Computed values

Experiment gives CsHoZnTe3 (Cmcm) a volume of 35.31 Å³/atom (153 K, diffraction). With GGA-PBE, we obtain for CsHoZnTe3 (space group Cmcm) a volume per atom of 37.4 Å³ per atom.

With GGA-PBEsol, we obtain for hexagonal TiNiSi (space group P-62m) (compare: structure) a PBEsol band gap of 0.00 eV.